{"compound": "molybdenum diphosphide", "space_group": "#12", "method": "HSEsol", "computed band gap [eV]": 0.00, "experiment": "MoP2 (orthorhombic Cmc21): band gap = 0 eV (metallic, no gap)"}
{"compound": "ZrAgInAl", "space_group": "#47", "system": "using the ZrZnInAl cell parameters", "method": "WC", "computed band gap [eV]": 0.00}
{"compound": "BeCdHg3Te5", "space_group": "#1", "method": "PBEsol", "computed band gap [eV]": 0.20}
{"compound": "Lu3YO", "space_group": "#221", "system": "under 0.5 GPa pressure", "method": "HSE06", "computed band gap [eV]": 0.00}
{"compound": "Ti3WIn2", "space_group": "#123", "method": "HISS", "computed band gap [eV]": 0.00}
{"compound": "TaV5Sn6", "space_group": "#71", "method": "r2SCAN", "computed band gap [eV]": 0.00}
{"compound": "LaBN2", "space_group": "#166", "system": "ε_biax = -2.25% in the (10-10) plane, all other strains zero", "method": "vdW-DF-C09", "computed band gap [eV]": 2.65}
{"compound": "dimagnesium silicate", "space_group": "#70", "method": "PBEsol", "computed band gap [eV]": 4.07, "experiment": "Mg2SiO4 (forsterite, Pnma): band gap = 7.8 eV"}
{"compound": "Ba3In2As4", "space_group": "#15", "method": "DD-r²SCANH", "computed band gap [eV]": 1.62}
{"compound": "Na3TeF", "space_group": "Pm-3m", "system": "+3.6% uniaxial strain along [111]", "method": "PBEsol", "computed band gap [eV]": 2.10}
{"compound": "Hf2Mn3Ga", "space_group": "R-3m", "system": "+1% biaxial strain in the (0001) plane, other dimensions held", "method": "LDA", "computed band gap [eV]": 0.00}
{"compound": "Pd2NiIn4", "space_group": "#166", "system": "using the Pd2NiSn4 cell parameters", "method": "HSE12s+SOC", "computed band gap [eV]": 0.00}
{"compound": "CaAu3B", "space_group": "#187", "method": "HSE06", "computed band gap [eV]": 0.00}
{"compound": "Cu7Al", "space_group": "#225", "system": "using the Rh7Al cell parameters", "method": "SCAN", "computed band gap [eV]": 0.00}
{"compound": "ordered Mg0.2Cd0.8S0.6Te0.4", "space_group": "#160", "system": "using the MgZn4S3Te2 cell parameters", "method": "AM05", "computed band gap [eV]": 0.33}
{"compound": "Po3TeCl4", "space_group": "#8", "method": "HSE06+D3(BJ)", "computed band gap [eV]": 1.22}
{"compound": "Ba2Ca3Ge", "space_group": "#166", "method": "WC", "computed band gap [eV]": 0.00}
{"compound": "Hg5Zn2Se7", "space_group": "#119", "method": "HSE06", "computed band gap [eV]": 0.36}
{"compound": "Ta3Nb4", "space_group": "#139", "system": "(110) biaxial strain, ε = -0.75%", "method": "HSE06", "computed band gap [eV]": 0.00}
{"compound": "NaIrTe2", "space_group": "#194", "system": "(0001) biaxial strain, ε = -1.5%", "method": "GLLB-SC", "computed band gap [eV]": 0.90}
{"compound": "Al3B2As5", "space_group": "Imm2", "method": "HSE06", "computed band gap [eV]": 1.37}
{"compound": "BaSnTe2", "space_group": "#166", "method": "GW (G0W0@r²SCAN)", "computed band gap [eV]": 1.88}
{"compound": "PbTi2SnO6", "space_group": "#160", "method": "HSE06", "remark": "doubtful: the cells may differ in a second way, such as a distortion that only some of them made, so their differences needn't come from the stated change", "computed band gap [eV]": 2.83}
{"compound": "Cs2Sr2AsBi", "space_group": "P4mm", "method": "DD-PBE0", "computed band gap [eV]": 1.68}